Simulation summary

Crystal	Symmetry	Case	Functional	Remark	Mean atomic volume [Å³ per atom]	measured
Zr2N	I4_1/amd, tetragonal	-	DFT (r2SCAN)	-	16.4	-
AuIn3Sb2Te2	P-4m2, tetragonal	-	DFT (r2SCAN)	-	34.4	-
ZrTiZn	I4mm, tetragonal	-	hybrid DFT (HSE06)	-	18.4	-
PtAu3	C2/m	-	HISS+SOC	-	16.7	-
NiAuIn4	P4/mmm, tetragonal	-	OFR2	-	21.1	-
CaAg2GaGe	I4mm	-	LDA+U	-	19.2	-
hexagonal MoTe2	-	-1% [1-100] uniaxial strain	r2SCAN+rVV10	-	25.5	unstrained MoTe2 (P63/mmc): volume 24.96 Å³/atom (diffraction)
ZrTiClF5	I4mm, tetragonal	-	DFT (PBEsol)	not the ground state	18.4	-
CrFeCoSi	F-43m, cubic	-	vdW-DF-cx	-	10.7	-
AuRhS2	R-3m	-	PET-OMAD-S (machine-learned potential)	-	18.5	-
Zr2WN	P6_3/mmc, hexagonal	-	r2SCAN+D3(BJ)-ATM	-	15.9	-
MnRu3Sn8	P422, tetragonal	-	MACE-MPA-0 (machine-learned potential)	-	20.1	-
Rb2GeCl5Br	I4mm, tetragonal	-	PET-OMAD-S (machine-learned potential)	-	27.8	-
InAlO3	R3m, rhombohedral	-2.4% biaxial strain parallel to (11-20)	DFT (r2SCAN)	-	10.6	-
RbPtO6Cl	P312, trigonal	+1% [0001] uniaxial strain	r2SCAN+rVV10	-	14.5	-
ZrS2Br2	C2/m	-	HSE06+D3	-	27.2	-
BiGa2Al3As6	P3m1	-	r2SCAN+SOC	-	24.8	-
Sr8RuRh3	Pm-3m, cubic	-	DFT (PBEsol)	-	30.8	-
InGa3PBi3	Pmm2, orthorhombic	-	vdW-DF3-opt1	-	30.1	-
CdSe	Fm-3m, cubic	+2% biaxial strain parallel to (001)	PET-OMat-S (machine-learned potential)	-	24.4	unstrained CdSe (P63mc): volume 28.05 Å³/atom (diffraction)
RbCl2F	P4/mmm	+0.5% uniaxial strain along [100]	DFT (PBEsol)	-	26.7	-
Ta2WMo	Fm-3m, cubic	-	PET-OMat-S (machine-learned potential)	-	17.0	-
MgHfIr2	Fm-3m	-	optB88-vdW	-	16.3	-
SrTiF5	C2/c, monoclinic	P = 3 GPa	r2SCAN+D3(BJ)	-	13.5	-